DFT results

compound & space group & system & method & remark & calculated band gap [eV] & observed \\
\hline
alpha-GeSe & Pnma & sheet, 1 layer & HSE06@PBE & - & 1.63 & GeSe (Pnma): band gap 1.26 eV (nanostructure, 4 layers, diffuse reflectance) \\
HfMoO5 & Cm & (010) surface, 9.6 Å film & DFT (PBEsol) & doubtful: the cells may differ in a second way, such as a distortion that only some of them made, so their differences needn't come from the stated change & 1.50 & - \\
titanium chromium nitride (TiCrN2) & P4/mmm, #123 & (110) slab, 8.3 Å thick layer & DFT (PBE) & - & 0.00 & - \\
Y2PS & P4/mmm, #123 & - & DFT (PBE) & - & 0.00 & - \\
ordered Hf0.5Zr0.5O2 & Pmmn, #59 & - & HSE06@PBE & - & 6.24 & - \\
MgCd2Te3 & P3m1 & - & HSE06@PBE & - & 1.68 & - \\
S & P3121 & - & DFT-LDA & doubtful: it relaxed to a cell whose proportions differ from the given one's by over 8% & 1.25 & S (Fddd): band gap 2.65 eV (direct) \\
2H-tin(IV) sulfide & - & ultrathin sheet, 2-layer stack & B3LYP & - & 2.68 & SnS2 (P-3m1): band gap 2.27 eV (monolayer) \\
NaCl-type cesium fluoride(110) surface & - & 12.8 Å thick layer & PBE+D3 & doubtful & 4.77 & bulk CsF (NaCl structure, Fm-3m): band gap 9.8 eV \\
Zn4Se2TeS(100) surface & I-42m, #121 & 11.4 Å thick layer & HSE06@PBE & - & 1.39 & - \\
intermetallic Sc2AlRu3 & P-3m1, #164 & - & revPBE & - & 0.00 & - \\
indium gallium aluminum sulfide (InGa2AlS6) & R3, #146 & - & PBE0@PBE & - & 2.54 & - \\